Computed values

compound	symmetry	case	theory	remark	result	expt.
BaCuPS4	No. 82	ε_biax = +1.5% in the (001) plane	Hartree-Fock	-	computed smallest valence-to-conduction band gap at the same k-point 10.34 eV	-
ScGeNO2	No. 74	-	TM	-	conduction-band effective mass 0.98 m_e	-
W5Al2C3	No. 166	P = 5 GPa	r2SCAN	-	V/N 12.5 Å3/atom	-
CaLa3Se4	No. 65	-	r2SCAN	-	B_0 67 GPa	-
Ag2CrO2	No. 164	↑↑↓ spin order	HSE12s	-	computed energy band gap 0.00 eV	-
MnNi2Al3	No. 123	-	PBEsol+DMFT	not the ground state	largest local d moment surviving at long times in the paramagnet 2.148 μB; largest unscreened (instantaneous) d-shell local moment 2.691 μB	-
NbTiMoS6	No. 156	-	r²SCAN+D3(BJ)	-	D_calc 4.241 g/cm3; average distance from each atom to its closest neighbor 2.433 Å; a 3.276 Å; cell parameter along the c axis 18.08 Å; mean bond length between the Nb site and its 6 nearest neighbours 2.459 Å	-
Ni3Sb2	No. 72	-	r²SCAN+SOC	-	electronic DOS in a window of about ±0.2 eV centered on the Fermi energy 0.453 states/eV per atom	-
LaInCdTeSe2	No. 6	-	PET-OMAD-S (machine-learned potential)	-	V/N 31.3 Å3/atom	-
MnIr2Si	Fm-3m	-	OFR2	-	total magnetic moment per atom 1.25 μB/atom	-
Fe3Al5	No. 123	-	PET-OMat-S (machine-learned potential)	-	E_f -0.36 eV per atom	-
HgMoO4	No. 88	-	HSE06	-	computed smallest valence-to-conduction band gap at the same k-point 3.041 eV; directionally averaged hole effective mass (harmonic mean) 2.223 m_e	-
ordered Pb2HgSe2.5Te0.5	No. 164	-	HSE06	-	V/N 28.1 Å3/atom	-
pyrochlore Y2V2O7	-	ε_biax = +2.25% in the (111) plane	SevenNet-0 (machine-learned potential)	-	V/N 12.0 Å3/atom	-
K2GeF6	No. 164	ε_biax = +2.4% in the (0001) plane	PBEsol	-	computed smallest valence-to-conduction band gap at the same k-point 5.924 eV	-
InZnVF6	No. 149	FM	r2SCAN	-	E_f -2.67 eV per atom	-
AuIn2SnBi	No. 156	-	r2SCAN	-	V/N 27.4 Å3/atom	-
MgLi2SiS4	I-42m	-	LDA	-	computed smallest valence-to-conduction band gap at the same k-point 3.242 eV	-
Cs4CuAgAs2	No. 12	-	r2SCAN	-	E_f -0.46 eV per atom	-
Ga4NAs3	Pmm2	-	r2SCAN	-	computed energy band gap 0.00 eV	-
Ni2ZrSnO6	No. 146	FM	SCAN	-	total magnetic moment per atom 0.40 μB/atom	-
Ni5AgIn9	No. 157	ε_biax = +2% in the (0001) plane	r2SCAN	-	electronic DOS in a window of about ±0.4 eV centered on the Fermi energy 0.315 states/eV per atom; average of the two in-plane principal stresses (tension taken as positive) 3.383 GPa	-
Ag3In2	No. 164	-	PET-OMat-S (machine-learned potential)	-	θ_D from the mean sound velocity 159.1 K	-
L21 MnCo2Si	-	ε_biax = +2.4% in the (001) plane	LDA	-	V/N 10.7 Å3/atom	unstrained MnCo2Si (Fm-3m): volume 11.09 Å³/atom (diffraction)
YbPtAs	No. 189	P = 6 GPa	HSE06	-	electronic DOS in a window of about ±0.2 eV centered on the Fermi energy 0.276 states/eV per atom	-
ZrAs2O6F2	P-3m1	+2.4% uniaxial strain along [0001], other dimensions held	evGW0@r²SCAN	-	computed energy band gap 7.35 eV	-
n = 2 Ruddlesden–Popper Ba3Hf2S7	-	-	PET-OMat-S (machine-learned potential)	without LO-TO splitting	highest optical phonon frequency at Γ 365 cm⁻¹	-
LuPtC2	No. 129	in the unit cell of LuNiC2	r²SCAN+rVV10	-	electronic DOS in a window of about ±0.2 eV centered on the Fermi energy 0.183 states/eV per atom	-
RbKNaSb	P63mc	-	r2SCAN	-	B_0 15 GPa	-
ordered SnS0.5Se0.125Te0.375	No. 12	-	PBEsol	-	V/N 26.5 Å3/atom	-
Zr3Pt	No. 63	-	PBEsol	-	θ_D from the mean sound velocity 239.0 K	-
Eu2MnH6	P-3m1	on the lattice of Eu2MgH6	PBEsol+U+SOC	-	total magnetic moment per atom 1.66 μB/atom	-